Calculated properties

| Compound | Symmetry | System | Theory | Remark | Result | expt. |
|---|---|---|---|---|---|---|
| ZrTa2VS8 | P2/m | - | vdW-DF2 | doubtful: it includes the strain energy of another functional's geometry | formation energy -1.22 eV/atom | - |
| lithium tantalum ruthenium silicide (LiTaRuSi) | No. 216 | - | RPA@r²SCAN | doubtful: it includes the strain energy of another functional's geometry | formation energy -0.49 eV/atom | - |
| palladium copper telluride (PdCu<sub>2</sub>Te<sub>6</sub>) | No. 162 | (0001) in-plane biaxial strain of +0.5% | DFT-PBEsol | - | density of states within about 0.2 eV of the Fermi level 0.517 states/eV per atom; energy relative to the unstrained cell 0.353 meV/atom; mean in-plane stress, positive in tension 0.547 GPa | - |
| Cu2ZnSiS2Se2 | P1 | - | DFT-r2SCAN | - | formation energy -0.59 eV/atom | - |
| GeSi<sub>6</sub>C<sub>7</sub> | No. 44 | - | DFT-PBEsol | doubtful | mean electron effective mass 0.29 m_e | - |
| intermetallic MnPtZn<sub>2</sub> | No. 139 | under 3 GPa | DFT-r2SCAN | - | longitudinal speed of sound in a polycrystal 4.631 km/s; transverse speed of sound in a polycrystal 2.370 km/s; elastic Debye temperature 329.6 K | - |
| niobium carbide (Nb<sub>3</sub>C<sub>4</sub>) | No. 71 | - | DFT-PBEsol | - | volume 10.2 Å³/atom | - |
| Cu<sub>3</sub>AsS<sub>4</sub> | No. 215 | (001) in-plane biaxial strain of -2.4% | DFT (LDA) | - | theoretical band gap 0.00 eV | unstrained Cu3AsS4 (phase not stated): band gap = 1.24 eV (298 K) |
| intermetallic Fe<sub>3</sub>Sn | No. 194 | (10-10) in-plane biaxial strain of +1% | HSEsol | - | net magnetic moment 2.14 μB/atom | unstrained Fe3Sn (P63/mmc): saturation moment per atom = 1.7 μB (single crystal, 2 K, SQUID magnetometry) |
| Ba2Ir2Al7Ga | P2/m | - | DFT-r2SCAN | - | density of states within about 0.4 eV of the Fermi level 0.328 states/eV per atom | - |
| Y3CuSe6 | P-1 | - | HISS | doubtful | theoretical band gap 0.43 eV | - |
| V4ZnAlC2 | P-6m2 | +1% uniaxial strain along [1-100] | DFT-PBEsol | - | density of states within about 0.2 eV of the Fermi level 0.556 states/eV per atom; energy relative to the unstrained cell 1.087 meV/atom; uniaxial stress, positive in tension 3.075 GPa | - |
| intermetallic SrPdCuZn | No. 160 | - | MACE-MPA-0 (machine-learned potential) | - | elastic constant C44 13.97 GPa; Poisson's ratio (Hill average) 0.271; longitudinal speed of sound in a polycrystal 3.462 km/s; transverse speed of sound in a polycrystal 1.940 km/s; elastic Debye temperature 229.3 K | - |
| cadmium mercury zinc telluride (Cd<sub>4</sub>HgZnTe<sub>6</sub>) | No. 156 | uniaxial ε_[0001] = +3%, ε<sub>⊥</sub> = 0 | DFT-HSE06 | - | theoretical band gap 0.92 eV | - |
| C<sub>22</sub>H<sub>18</sub>B<sub>2</sub> | No. 14 | under 2 GPa | r²SCAN+D3(BJ) | - | hole mass (harmonic mean over directions) 2.490 m_e | - |
| C<sub>8</sub>H<sub>7</sub>ClO<sub>2</sub>Ru | No. 2 | - | r²SCAN+rVV10 | - | volume 11.3 Å³/atom | - |
| intermetallic FeNi<sub>4</sub>Zn<sub>3</sub> | No. 123 | - | PBEsol+SOC | - | net magnetic moment 0.41 μB/atom | - |
| barium bismuth scandium oxide (BaBi<sub>2</sub>Sc<sub>2</sub>O<sub>7</sub>) | No. 155 | - | DFT-r2SCAN | - | volume 20.3 Å³/atom | - |
| yttrium palladium selenide (YPd<sub>5</sub>Se) | No. 123 | - | DFT-r2SCAN | - | density 9.575 g/cm³; mean distance to the nearest neighbour 2.663 Å; lattice constant a 4.123 Å; lattice constant c 7.141 Å; mean distance from the Se site to its 8 nearest neighbours 2.568 Å | - |
| In2Ga2GeO8 | C2/m | - | MACE-MPA-0 (machine-learned potential) | - | shear modulus (Hill average) 55.59 GPa; Young's modulus (Hill average) 146.4 GPa; Poisson's ratio (Hill average) 0.317; longitudinal speed of sound in a polycrystal 6.072 km/s; transverse speed of sound in a polycrystal 3.146 km/s; elastic Debye temperature 446.4 K | - |
| Cd3Be5S4Se4 | P3m1 | at 8 GPa | DFT-PBEsol | - | mean electron effective mass 0.21 m_e | - |
| SiN<sub>2</sub> | No. 205 | -1.2% [001] uniaxial strain | DFT (LDA) | doubtful | hole mass (harmonic mean over directions) 0.718 m_e | - |
| Be<sub>4</sub>KAs<sub>2</sub>P | No. 12 | - | DFT-HSE06 | - | density 3.199 g/cm³; mean distance to the nearest neighbour 2.336 Å; lattice constant a 6.480 Å; lattice constant b 3.739 Å; lattice constant c 11.18 Å; β of the conventional cell 101.1 ° | - |
| BaAsO<sub>3</sub> | No. 225 | - | DFT-PBEsol | - | theoretical band gap 0.30 eV | - |
| intermetallic CoPtPdNi | No. 10 | - | EAM (force field) | - | volume 12.9 Å³/atom | - |
| InScGe2O7 | C2 | - | DFT-r2SCAN | - | volume 12.8 Å³/atom | - |
| Pt<sub>2</sub>K<sub>2</sub>RbCsTe<sub>4</sub> | No. 5 | (010) in-plane biaxial strain of -1% | DFT-HSE06 | - | volume 34.8 Å³/atom | - |
| tantalum platinum selenide (TaPt<sub>3</sub>Se<sub>8</sub>) | No. 12 | - | DFT (LDA) | - | density of states within about 0.4 eV of the Fermi level 0.318 states/eV per atom | - |
| RaAs<sub>2</sub>O<sub>6</sub> | No. 162 | +0.8% [1-100] uniaxial strain | HSE06+BSE | - | binding energy of the lowest direct exciton 0.707 eV; refractive index at 589 nm with excitons 1.942 | - |
| Mn<sub>5</sub>SeTe<sub>4</sub> | No. 119 | - | DFT-r2SCAN | not the ground state | elastic constant C44 17.72 GPa; largest spin moment on one atom 4.636 μB; Poisson's ratio (Hill average) 0.369; longitudinal speed of sound in a polycrystal 3.665 km/s; transverse speed of sound in a polycrystal 1.669 km/s; elastic Debye temperature 178.2 K | - |
| C<sub>5</sub>FeO<sub>5</sub> | No. 15 | (001) in-plane biaxial strain of -1% | r²SCAN+D3(BJ) | - | volume 14.9 Å³/atom | unstrained C5FeO5 (C2/c): volume = 16.01 Å³/atom (diffraction) |
| Cu<sub>3</sub>CS<sub>4</sub> | No. 121 | -1% [001] uniaxial strain | DFT-HSE06 | - | volume 15.5 Å³/atom | - |